Simulation summary

copper niobium oxide CuNb$_{13}$O$_{33}$ (C2/m) by r2SCAN => volume 14 Å³ per atom [experiment: volume 14.04 Å³/atom (294 K, diffraction)]
Y0.5Ca0.5PtGe2 (Immm), random alloy by r2SCAN => volume 20 Å³ per atom
(Sb$_x$In$_{1-x}$)$_2$S$_3$ (x = 0.875) (Pnma), chemically disordered alloy by r²SCAN+rVV10 (remark: The cell didn't keep the structure that is given, since its atoms moved up to 1.0 Å from their sites, so its values are those of a distorted form) => volume 25 Å³ per atom
Ba2Cu3O4Cl2 (I4/mmm) by r2SCAN => volume 19 Å³ per atom [experiment: volume 19.10 Å³/atom (diffraction)]
calcium vanadium nitride Ca$_3$VN$_3$ (Cmcm) by r2SCAN => volume 16 Å³ per atom [experiment: volume 16.04 Å³/atom (diffraction)]
In$_x$Sc$_{1-x}$N (x = 0.867) (P6$_3$mc), chemically disordered alloy by r2SCAN => volume 15 Å³ per atom
CsHgSnS3 (C2/m) by r²SCAN+rVV10 => volume 31 Å³ per atom
Cu$_2$ZnGe$_{0.375}$Sn$_{0.625}$S$_4$ (I-42m), chemically disordered alloy by r2SCAN => volume 19 Å³ per atom
Ni$_x$Fe$_{1-x}$CO$_3$ (x = 0.75) (R-3c), chemically disordered alloy by r²SCAN+U => volume 9 Å³ per atom
Sc$_x$Ca$_{1-x}$Si (x = 0.233) (Cmcm), chemically disordered alloy by r2SCAN => volume 22 Å³ per atom
Ge0.107Sn0.893S (Pnma), random alloy by r²SCAN+rVV10 => volume 24 Å³ per atom
(Gd$_x$Y$_{1-x}$)$_2$BiO$_2$ (x = 0.75) (I4/mmm), chemically disordered alloy by r2SCAN => volume 21 Å³ per atom
Cu0.35Ag0.65InTe2 (I-42d), random alloy by r²SCAN+rVV10 => volume 32 Å³ per atom
Ca$_2$MnSbO$_6$ (P2$_1$/m) by r²SCAN+U => volume 12 Å³ per atom
Sr(Ag$_x$Rh$_{1-x}$)$_2$Ge$_2$ (x = 0.75) (I4/mmm), chemically disordered alloy by r2SCAN => volume 21 Å³ per atom
PdS0.5Se1.5 (Pbca), random alloy by r²SCAN+rVV10 => volume 21 Å³ per atom
calcium ruthenium oxide Ca$_4$RuO$_6$ (R-3c) by r2SCAN => volume 13 Å³ per atom
SnSbSe$_3$ (R3m) by r²SCAN+rVV10 => volume 26 Å³ per atom
Hf$_x$Zr$_{1-x}$Se$_2$ (x = 0.259) (P-3m1), chemically disordered alloy by r²SCAN+rVV10 => volume 26 Å³ per atom
Ge$_x$Y$_{1-x}$Te (x = 0.5) (Fm-3m), chemically disordered alloy by r²SCAN+rVV10 (remark: The cell didn't keep the structure that is given, since its atoms moved up to 1.8 Å from their sites, so its values are those of a distorted form) => volume 30 Å³ per atom
calcium vanadium oxide CaV$_4$O$_9$ (P4/n) by r²SCAN+U => volume 12 Å³ per atom [experiment: volume 12.42 Å³/atom (diffraction)]
EuCl$_2$·2H$_2$O (C2/c) by r²SCAN+rVV10 => volume 13 Å³ per atom
Zn$_x$Mg$_{1-x}$GeP$_2$ (x = 0.75) (I-42d), chemically disordered alloy by r2SCAN => volume 20 Å³ per atom
GdTi$_x$Al$_{1-x}$O$_3$ (x = 0.625) (Pnma), chemically disordered alloy by r²SCAN+U => volume 11 Å³ per atom
Zr-Ni-In compound ZrNi$_4$In (F-43m) by r2SCAN => volume 13 Å³ per atom
(Cu$_x$Au$_{1-x}$)$_2$O (x = 0.9375) (Pn-3m), chemically disordered alloy by r2SCAN => volume 13 Å³ per atom
Ti2Ta2C3 (C2/m) by r2SCAN => volume 12 Å³ per atom
Sr(SCN)$_2$ (strontium thiocyanate) (C2/c) by r2SCAN => volume 19 Å³ per atom [experiment: volume 19.12 Å³/atom (diffraction)]
Ba2Pd2Zn (R-3m) by r²SCAN+rVV10 => volume 33 Å³ per atom
rhodium selenide Rh$_3$Se$_8$ (R-3) by r2SCAN => volume 20 Å³ per atom [experiment: volume 19.54 Å³/atom (diffraction)]
europium copper phosphide EuCuP (P6$_3$/mmc) by r2SCAN => volume 19 Å³ per atom
LaB3O6 (C2/c) by r2SCAN => volume 11 Å³ per atom [experiment: volume 10.60 Å³/atom (diffraction)]